Simulation summary

DFT-PBE gives tetragonal ZnAgZrC₂ (I4̄m2, tetragonal) (-1.6% biaxial strain in the (001) plane) a lowest optical phonon frequency at Γ (imaginary shown as negative) of 17.39 1/cm.
DFT-r2SCAN gives monoclinic WNbAs₂P₂ (Cm, monoclinic) a minimum distance from Nb to its nearest neighbors of 2.617 Å and a distance from Nb to its farthest first-shell neighbor of 3.324 Å.
DFT (LDA) gives hexagonal copper scandium oxide (P6₃/mmc, hexagonal) (on the lattice of CuGaO2) a calculated smallest direct gap of 1.961 eV. Experimentally, unstrained CuScO2 (3-layer polytype, R-3m) has an optical gap of 3.88 eV (powder, UV-vis absorption spectra).
DFT (LDA) predicts that tetragonal SnCuO₂ (P4mm, tetragonal) (remark: doubtful) has a mean density of states in a window of roughly ±0.2 eV centred on EF of 0.425 states/eV per atom and an average Fermi velocity of 3.343 10⁵ m/s.
DFT-PBE predicts that rhombohedral AlYN₂ (R3̄m, rhombohedral) has a static relative permittivity of 36.9.
DFT-PBEsol predicts that a 2D slab of PdPtS₄ (-3% biaxial strain in its plane) has an elastic strain energy of 21.34 meV/atom and a mean in-plane stress (σxx + σyy)/2 (negative in compression) of -3.242 N/m.
SevenNet-l3i5+D3(BJ) (machine-learned potential) predicts that monoclinic ordered W₀.₅Mo₀.₅SSe (Pm, monoclinic) (-1.5% biaxial strain in the (001) plane) (remark: without LO-TO splitting) has a highest phonon wavenumber at q = 0 (without LO–TO splitting) of 416 1/cm.
DFT (LDA) gives titanium dioxide-II (Pbcn, orthorhombic) (+1% biaxial strain in the (100) plane) an a of 4.455 Å, a unit-cell parameter b of 5.500 Å, a unit-cell parameter c of 4.902 Å, a mass density of 4.416 g/cm³, a mean nearest-neighbour (NN) spacing of 1.867 Å and a minimum distance from O to its nearest neighbors of 1.867 Å. In the lab, TiO2 (Pbcn) shows a = 4.531, b = 5.501, c = 4.906 Å (powder, on the paper's own axes). In the lab, unstrained TiO2 (columbite TiO2-II, Pbcn) shows a density of 4.33 g/cm³.
DFT-HSE06 predicts that zinc-blende aluminum phosphide (F4̄3m, cubic) has a calculated E_gap of 2.29 eV. In the lab, AlP (F-43m) shows a band gap of 2.45 eV (zincblende, 298 K, indirect).
HSE03 gives half-Heusler NiTbSb (F4̄3m, cubic) a maximum local spin moment of 6.033 Bohr magnetons.
DFT-PBE predicts that tetragonal ordered Sc₀.₈In₀.₂N (I4/mmm, tetragonal) (+1.5% biaxial strain in the (001) plane) has a volume per atom of 12.1 Å³ per atom.
PBE+D3(BJ) predicts that trigonal ordered AlTe₀.₅Se₀.₂₅S₀.₂₅ (P3m1, trigonal) (+1% uniaxial strain along [1-100]) has an a of 3.882 Å, a unit-cell parameter c of 16.42 Å, a mass density of 3.696 g/cm³, a mean nearest-neighbour (NN) spacing of 2.519 Å, a minimum distance from Se to its nearest neighbors of 2.490 Å and a distance from Se to its farthest first-shell neighbor of 2.498 Å.
PET-OMAD-S (machine-learned potential) gives ScYN2 (I41/amd) an incompressibility of 173 GPa.
DFT-r2SCAN gives monoclinic NbGaLu₄O₁₀ (Cc, monoclinic) an effective mass of electrons of 0.59 m_0.
mBJ gives cristobalite silica (P4₁2₁2, tetragonal) a calculated E_gap of 8.83 eV. In the lab, SiO2 (phase not stated) shows a band gap of 9.0 eV (indirect).
DFT-PBE gives CdSnS2 (P-6m2) (remark: doubtful: it includes the strain energy of another functional's geometry) an E_form of -0.31 eV atom⁻¹.